- rock-salt lithium iodide, -1% uniaxial strain parallel to [001]: MACE-MPA-0 (machine-learned potential) (remark: without LO-TO splitting) ω_max(Γ) 116 1/cm [measured: LiI (Fm-3m): highest zone-centre phonon = 144 cm⁻¹ (film, far-infrared transmission)]
- NiRuAl₂ [P4/mmm]: GGA-PBEsol (remark: without LO-TO splitting) ω_max(Γ) 386 1/cm
- delafossite copper indium oxide, at 6 GPa: GGA-PBEsol (remark: without LO-TO splitting) ω_max(Γ) 691 1/cm [measured: CuInO2 (3-layer polytype, R-3m) at ambient pressure: highest zone-centre phonon = 678 cm⁻¹ (powder, Raman)]
- potassium lutetium sulfide [R3̄m]: GGA-PBEsol (remark: without LO-TO splitting) ω_max(Γ) 281 1/cm [measured: highest zone-centre phonon = 287 cm⁻¹ (single crystal, 300 K, Raman)]
- L12 ScIn₃: GGA-PBE (remark: without LO-TO splitting) ω_max(Γ) 180 1/cm
- TaSb2 [C2/m]: PET-OMAD-S (machine-learned potential) (remark: without LO-TO splitting) ω_max(Γ) 221 1/cm
- TaSiC₂ [P4̄m2]: GGA-PBEsol (remark: without LO-TO splitting) ω_max(Γ) 804 1/cm
- double perovskite barium magnesium tungstate [Fm3̄m], at 10 GPa: GGA-PBEsol (remark: without LO-TO splitting) ω_max(Γ) 858 1/cm [measured: Ba2MgWO6 (Fm-3m) at ambient pressure: highest zone-centre phonon = 813 cm⁻¹ (powder, Raman)]
- halite (common salt): GGA-PBEsol (remark: without LO-TO splitting) ω_max(Γ) 171 1/cm [measured: NaCl (Fm-3m): highest zone-centre phonon = 164 cm⁻¹ (film, far-infrared transmission)]
- zinc-blende aluminum monophosphide, +1.6% equibiaxial strain in (110): GFN1-xTB (tight binding) (remark: without LO-TO splitting) ω_max(Γ) 361 1/cm [measured: unstrained AlP (zincblende, F-43m): zone-centre TO phonon = 54.5 meV]
- IrCuAl₂ [P4/mmm]: GGA-PBEsol (remark: without LO-TO splitting) ω_max(Γ) 397 1/cm
- GaBP₂ [P3m1]: PET-OMAD-S (machine-learned potential) (remark: without LO-TO splitting) ω_max(Γ) 699 1/cm
- cubic zinc telluride: Stillinger-Weber (force field) (remark: without LO-TO splitting) ω_max(Γ) 280 1/cm [measured: highest zone-centre phonon = 177 cm⁻¹ (zinc blende, single crystal, 300 K, off-resonance Raman)]
- AlBAs₂ [P4̄m2], at 6 GPa: GGA-PBEsol (remark: without LO-TO splitting) ω_max(Γ) 638 1/cm
- SnGeO4 [Cmmm]: GGA-PBEsol (remark: without LO-TO splitting) ω_max(Γ) 773 1/cm
- InAuCuSb [P3m1]: PET-OMat-S (machine-learned potential) (remark: without LO-TO splitting) ω_max(Γ) 191 1/cm
- NbP [I41md], at 3 GPa: GGA-PBEsol (remark: without LO-TO splitting) ω_max(Γ) 398 1/cm [measured: NbP (I41md) at ambient pressure: highest zone-centre phonon = 391 cm⁻¹ (single crystal, Raman at room temperature)]
- fluorite-type cobalt disilicide: r²SCAN (remark: without LO-TO splitting) ω_max(Γ) 348 1/cm
- nickeline (nickel monoarsenide), at 2 GPa: PET-OMAD-S (machine-learned potential) (remark: without LO-TO splitting) ω_max(Γ) 305 1/cm
- InBN2 [P-4m2]: GGA-PBEsol (remark: without LO-TO splitting) ω_max(Γ) 881 1/cm
- hexagonal WC [P-6m2], +3% biaxial strain in the (0001) plane: SevenNet-0 (machine-learned potential) (remark: without LO-TO splitting) ω_max(Γ) 428 1/cm
- LaNi₂P₂ [I4/mmm]: PET-OMAD-S (machine-learned potential) (remark: without LO-TO splitting) ω_max(Γ) 308 1/cm
- zinc monoxide [F4̄3m], at 1.5 GPa: PET-OMAD-S (machine-learned potential) (remark: without LO-TO splitting) ω_max(Γ) 388 1/cm [measured: ZnO (P63mc): highest zone-centre phonon = 552 cm⁻¹ (the silent B1 mode, at 10 K, by inelastic neutron scattering, on a single crystal)]
- ZnPt [P6̄m2]: PET-OMat-S (machine-learned potential) (remark: without LO-TO splitting) ω_max(Γ) 218 1/cm